Compound, Symmetry, System, observed, Method, Remark, Result
Ta-W-Mo compound TaWMo, "Fmm2, orthorhombic", "(001) biaxial strain, ε = +1.5%", -, MACE-MPA-0 (machine-learned potential), -, E_strain 10.03 meV/atom; mean in-plane stress σ_∥ (positive = tensile) 6.185 GPa
CdHgSSe, "P3m1, trigonal", uniaxially strained by +0.75% along [11-20], -, PET-OMat-S (machine-learned potential), without LO-TO splitting, highest optical phonon frequency at Γ 230 cm-1
hcp titanium, -, "(0001) biaxial strain, ε = +2.4%", unstrained Ti (P63/mmc): volume = 17.64 Å³/atom (diffraction), GGA-PBEsol, -, V/N 17.1 Å³/atom
LiNbO3-type lithium tantalate, -, "(11-20) biaxial strain, ε = +1.2%", -, vdW-DF-cx, doubtful, direction-averaged hole mass m_h (harmonic mean) 1.984 m0
half-Heusler PdMnSb, -, -, -, GGA-PBE, without LO-TO splitting, highest optical phonon frequency at Γ 183 cm-1
GaSe, P63/mmc, +2% biaxial strain in the (11-20) plane, -, rev-vdW-DF2, -, mean density of states in a window of roughly ±0.2 eV centred on E_F 0.310 states/eV per atom; E_strain 8.055 meV/atom; mean in-plane stress σ_∥ (positive = tensile) 2.458 GPa
ordered CdS0.75Se0.25, "P-43m, cubic", uniaxially strained by +2% along [110], -, GGA-PBE, -, direction-averaged hole mass m_h (harmonic mean) 0.244 m0; E_strain 1.447 meV/atom; uniaxial stress (tension positive) 0.924 GPa
lead strontium zirconium oxide (PbSrZr2O6), "Cmmm, orthorhombic", -, -, MS2, -, computed smallest valence-to-conduction band gap at the same k-point 3.189 eV
Hf-Ni-Ga compound HfNi12Ga3, "P4/mmm, tetragonal", "(001) biaxial strain, ε = +1%", -, GGA-PBE, doubtful, mean density of states in a window of roughly ±0.4 eV centred on E_F 0.772 states/eV per atom
B2 cobalt aluminide, "Pm-3m, cubic", -, bulk modulus = 162 GPa (CsCl type), AM05, -, bulk modulus 196 GPa
lithium gold tantalum bromide (LiAuTaBr6), "R3, rhombohedral", -, -, rev-vdW-DF2, -, mean density of states in a window of roughly ±0.2 eV centred on E_F 0.630 states/eV per atom
Cr2O3, R-3c, +1% biaxial strain in the (11-20) plane, "unstrained Cr2O3 (R-3c): ordered moment = 2.48 μB (for Cr, spherical neutron polarimetry)", r2SCAN meta-GGA, -, maximum site-projected spin moment 2.752 μ_B
In2GaSbAs4, I-4, on the lattice of In2GaAlAs4, -, GGA-PBEsol, -, "mean nearest-neighbour distance 2.475 angstrom; ⟨d_NN⟩ (Sb site, 4-fold coordination) 2.679 angstrom"
GeTiO3, "R-3, rhombohedral", "(0001) biaxial strain, ε = -2%", -, rev-vdW-DF2, doubtful, computed E_g 1.09 eV
beta-BaCu2S2, -, "+2% [100] uniaxial strain, lateral dimensions fixed", -, PET-MAD-S 1.6 (machine-learned potential), without LO-TO splitting, highest optical phonon frequency at Γ 287 cm-1
Au-Cu-Sn compound Au3Cu3Sn2, "Amm2, orthorhombic", -, -, PET-OMat-S (machine-learned potential), -, V/N 17.5 Å³/atom